Calculated properties

According to DFT (PBE), ZrTi2H3 (space group Pm) has an a-axis lattice constant of 4.288 Å, a cell length b of 4.742 Å and a c of 6.859 Å.
At the DFT (PBE) level, Cu at the Mg position (Cu$_\text{Mg}$) in orthorhombic magnesium fluoride (MgF$_2$) (space group Imma, no. 74) (site fraction 1/8) shows an a-axis lattice constant of 3.893 Å, a cell length b of 6.557 Å, a c of 8.648 Å, an average bond length at the dopant site (5 nearest neighbors) of 2.010 Å and a ΔV$_{atom}$/V$_{atom}$ of -1.229 %.
At the DFT (PBEsol) level, fluorite cerium dioxide shows an a-axis lattice constant of 5.398 Å, a D$_{calc}$ of 7.268 g cm⁻³, an average nearest-neighbor distance of 2.337 Å and an average bond length from Ce to its 8 closest atoms of 2.337 Å. Measurements on CeO2 (Fm-3m) find a = 5.409 Å (powder, minor phase in V-Ti-Cr-Fe alloy, XRD Rietveld refinement) and a density of 7.3 g/cm³ (cubic).
At the DFT (PBEsol) level, Se at the As position (Se$_\text{As}$) (site 1 of 2) in tetragonal ordered InSb$_{0.25}$As$_{0.75}$ (space group P-42m, no. 111) (doped with 8.33% selenium and biaxially strained by +3% in the (001) plane) shows an a-axis lattice constant of 6.370 Å, a c of 6.039 Å, an average bond length at the dopant site (4 nearest neighbors) of 2.787 Å and a ΔV$_{atom}$/V$_{atom}$ of 0.605 %.
According to DFT (PBE), orthorhombic Ta$_2$NbCN$_2$ (space group Amm2, no. 38) has an a-axis lattice constant of 2.926 Å, a cell length b of 9.225 Å, a c of 5.224 Å, a D$_{calc}$ of 11.65 g cm⁻³, an average nearest-neighbor distance of 2.108 Å and a smallest interatomic separation of 2.063 Å.
At the DFT (PBEsol) level, triclinic Si$_2$GeC (space group P1, no. 1) shows an a-axis lattice constant of 6.034 Å, a cell length b of 6.056 Å and a c of 6.058 Å.
At the DFT (PBEsol) level, rhombohedral ordered Sc$_{0.5}$Ga$_{0.5}$N (space group R-3m, no. 166) shows an a-axis lattice constant of 3.105 Å and a c of 14.75 Å.
At the r2SCAN meta-GGA level, TaWN2 (space group Imm2) shows an a-axis lattice constant of 2.914 Å, a cell length b of 5.753 Å, a c of 5.020 Å, a D$_{calc}$ of 15.50 g cm⁻³, an average nearest-neighbor distance of 2.198 Å and a smallest interatomic separation of 2.196 Å.
At the DFT (PBE) level, calcite-type zinc carbonate shows an a-axis lattice constant of 4.720 Å and a c of 15.26 Å. In the lab, it shows a = 4.656, c = 15.027 Å (smithsonite).
According to r2SCAN meta-GGA, B at the N position (B$_\text{N}$) (site 1 of 2) in rhombohedral Hf$_4$CN$_3$ (space group R-3m, no. 166) (site fraction 1/12) has an a-axis lattice constant of 3.229 Å, a c of 31.58 Å, an average bond length at the dopant site (6 nearest neighbors) of 2.289 Å and a ΔV$_{atom}$/V$_{atom}$ of 1.259 %.
At the DFT (PBE) level, trigonal BaCd$_2$Sb$_2$ (space group P-3m1, no. 164) shows an a-axis lattice constant of 4.861 Å and a c of 8.130 Å. Experiment gives BaCd2Sb2 (P-3m1) a = 4.77, c = 8.08 Å (single crystal, single-crystal X-ray diffraction).
According to r2SCAN meta-GGA, P at the S position (P$_\text{S}$) in rhombohedral ordered HgS$_{0.5}$Te$_{0.5}$ (space group R3m, no. 160) (site fraction 1/7) has an a-axis lattice constant of 4.387 Å, a c of 21.97 Å, an average bond length at the dopant site (4 nearest neighbors) of 2.476 Å and a ΔV$_{atom}$/V$_{atom}$ of -0.802 %.